Calculations on Ga<sub>4</sub>MoO<sub>16</sub>Sb<sub>2</sub>W (Immm) with PBEsol+DMFT yield a maximum dynamically screened moment of a d shell in the paramagnetic state of 1.399 μB and a max. d-shell μ<sub>inst</sub> of 1.960 μB.

With LDA, we obtain for Au<sub>2</sub>InNi (I4/mmm) a DOS near E<sub>F</sub> (about ±0.2 eV) of 0.500 states/eV per atom and a Fermi velocity averaged over the Fermi surface of 7.645 10⁵ m/s.

With SevenNet-l3i5 (machine-learned potential), we obtain for Br<sub>S</sub> (site 1 of 3) in wurtzite-stannite copper cadmium tin sulfide (1 in 16) a ΔE<sub>sub</sub> of 0.10 eV.

With r2SCAN, we obtain for Zr<sub>Sr</sub> in Al<sub>2</sub>CuSr (R-3m) (1 in 8) a ΔE<sub>sub</sub> of 0.72 eV.

With r2SCAN, we obtain for a neutral Al interstitial in Ga4Al3As7 (Imm2) (28-atom cell) (remark: doubtful) a net magnetic moment of the simulation cell (spin only) of 0.392 μB and a maximum spin magnetic moment on a single atom of 0.054 μB.

With r2SCAN, we obtain for NiO<sub>5</sub>Ti<sub>2</sub> (Cmcm) (remark: doubtful) a conduction-band effective mass of 2.10 m_e.

With r2SCAN, we obtain for Pb<sub>Ge</sub> in kesterite-type copper zinc germanium sulfide (1 in 4) a lattice parameter a of 5.349 Å, a length of lattice vector c of 10.65 Å, an average nearest-neighbor distance at the 4-coordinate dopant site of 2.535 Å and a per-atom volume change ΔV/V<sub>0</sub> of 2.773 %.

With MS-B86bl, we obtain for Ag<sub>4</sub>IrPt<sub>7</sub>Zr<sub>4</sub> (C2/m) (close pair) a DOS near E<sub>F</sub> (about ±0.4 eV) of 0.371 states/eV per atom.

With HISS, we obtain for an ultrathin sheet of AsO<sub>3</sub>Sb (P2<sub>1</sub>/c) (3 layers) a theoretical band gap of 5.28 eV.

Calculations on BaInP (Pnma) with r2SCAN yield a formation energy per atom of -0.96 eV/atom.

Calculations on Cd<sub>2</sub>Rb<sub>2</sub>SSe<sub>2</sub>(110) surface (C2/m) (8.1 Å film) with r²SCAN+D3(BJ)-ATM yield an electron affinity (EA) of 2.11 eV.

In the lab, Ga0.2In0.8N (alloy, P63mc) shows a band gap of 0.98 eV (film, 10 K, photoluminescence). With HSE06, we obtain for GaIn<sub>4</sub>N<sub>5</sub> (Imm2) a theoretical largest energy gap near the Fermi level of 0.793 eV and a theoretical E<sub>gap</sub> (HOMO-LUMO) of 0.793 eV.

Calculations on CdO<sub>3</sub>Zn<sub>2</sub>(010) surface (Cc) (5.0 Å film) with r²SCAN+D4 yield a surface formation energy of 1.21 J/m².

Calculations on a sheet of ZrTi2Sn2Se10 with r2SCAN yield an electron affinity (EA) of 5.42 eV.

Calculations on V<sub>Ti</sub> (q = 0) in MgPdTi (P4/nmm) (54-atom cell, from the pure elements) with r²SCAN+rVV10 (remark: doubtful) yield an E<sub>f</sub> of 3.62 eV.

With PBEsol, we obtain for B<sub>2</sub>Co<sub>2</sub>Pr(101) surface (I4/mmm) (13.2 Å film) a mean NN distance of 2.125 Å, an extent of the slab's atomic coordinates along the surface normal of 11.99 Å and a shortest interatomic distance of 1.883 Å.